Simulation summary

r2SCAN+rVV10 gives orthorhombic In1 P1 S2 Zn2 (space group Cmc2$_{1}$, #36) (temperature: 300) a lattice thermal conductivity along c at 300 K by the Boltzmann equation in r2SCAN of 23.91 W/(m K).

r2SCAN+rVV10 predicts that Zn3InNS3 (space group R3m) (temperature: 300, grain: 20) has a lattice thermal conductivity along c at 300 K by the Boltzmann equation in r2SCAN of 21.00 W/(m K).

r²SCAN gives orthorhombic Be1 Ge1 N2 (space group Pna2$_{1}$, #33) (temperature: 300) a lattice thermal conductivity along c at 300 K by the Boltzmann equation in r2SCAN of 68.96 W/(m K).

r2SCAN+rVV10 gives tetragonal ordered Ga$_{0.5}$Al$_{0.5}$Sb (space group P$\bar{4}$m2, #115) (temperature: 300) a lattice thermal conductivity along c at 300 K by the Boltzmann equation in r2SCAN of 38.78 W/(m K).

r2SCAN+rVV10 gives Zn2SbAs (space group P212121) (temperature: 300) a lattice thermal conductivity along c at 300 K by the Boltzmann equation in r2SCAN of 2.19 W/(m K).

In the lab, ZnAs (Pbca) shows a thermal conductivity of 2 W/(m K) (295 K, total conductivity measured at 2-400 K). r²SCAN gives orthorhombic zinc monoarsenide (space group Pbca, #61) (temperature: 300) a lattice thermal conductivity along c at 300 K by the Boltzmann equation in r2SCAN of 3.58 W/(m K).

r2SCAN+rVV10 gives monoclinic Ag2 Ge1 Te4 Zn1 (space group Pc, #7) (temperature: 300) a lattice thermal conductivity along c at 300 K by the Boltzmann equation in r2SCAN of 0.94 W/(m K).

r2SCAN+rVV10 predicts that rhombohedral Bi4 Cu1 Ir3 Rh4 Se8 Sn1 Te3 (space group R3, #146) (temperature: 300) has a lattice thermal conductivity along c at 300 K by the Boltzmann equation in r2SCAN of 2.83 W/(m K).

r²SCAN gives hexagonal Mg2 O8 W3 (space group P6$_{3}$mc, #186) (temperature: 300) a lattice thermal conductivity along c at 300 K by the Boltzmann equation in r2SCAN of 11.32 W/(m K).

r²SCAN gives tetragonal Be2 P2 Se1 Sn1 (space group I$\bar{4}$m2, #119) (temperature: 300, grain: 20) a lattice thermal conductivity along c at 300 K by the Boltzmann equation in r2SCAN of 17.76 W/(m K).

r²SCAN predicts that rhombohedral Au3 Bi1 La3 Sb3 (space group R3c, #161) (temperature: 300) has a lattice thermal conductivity along c at 300 K by the Boltzmann equation in r2SCAN of 1.53 W/(m K).

r²SCAN gives monoclinic Cd1 Te8 Tl4 Zn5 (space group C2, #5) (temperature: 300) a lattice thermal conductivity along c at 300 K by the Boltzmann equation in r2SCAN of 0.49 W/(m K).